DFT results

Mg3Ti4O8 (Immm) by r2SCAN+U => cell volume per atom 10.2 Å3/atom
MgW2CoP4 (P3m1) by r2SCAN+rVV10 => cell volume per atom 14.5 Å3/atom
Mn3C6N8S3 (P-6) by r2SCAN+U+rVV10 => cell volume per atom 14.6 Å3/atom
rutile-type zirconium dioxide by HSE06 => cell volume per atom 12.8 Å3/atom [lab value: ZrO2 (P21/c): volume 11.88 Å³/atom (diffraction)]